Computed values

When wurtzite indium monoantimonide is calculated with RPBE, the average volume per atom is 37.9 Å^3/atom. In the lab, InSb (F-43m) shows a volume of 33.98 Å³/atom (diffraction).
We ran rigid-ion Morse (force field) on MgZnO2 [Pmc21] and found that its average volume per atom is 11.8 Å^3/atom.
When TiSiN [I41md] (+0.8% biaxial strain in the (001) plane) is calculated with DFT (r2SCAN), the average volume per atom is 11.5 Å^3/atom.
When MgZn2O3 [Cm] (-1% biaxial strain in the (001) plane) is calculated with PET-OMat-S (machine-learned potential), the average volume per atom is 12.2 Å^3/atom.
We ran DFT-LDA on diamond cubic elemental silicon [Fd-3m, #227] and found that its average volume per atom is 19.8 Å^3/atom. When it is measured, the volume is 20.02 Å³/atom (300 K, diffraction).
When Ge2In2STe4 [Cm] (at 4 GPa) is calculated with DFT (PBEsol), the average volume per atom is 25.0 Å^3/atom.
We ran rev-vdW-DF2 on PtNiSi2 [P4mm, #99] (+3% [100] uniaxial strain) and found that its average volume per atom is 13.4 Å^3/atom.
When δ-TiCu (+2.4% [100] uniaxial strain) is calculated with PET-OMat-S (machine-learned potential), the average volume per atom is 14.3 Å^3/atom. When unstrained TiCu (P4/mmm) is measured, the volume is 14.08 Å³/atom (diffraction).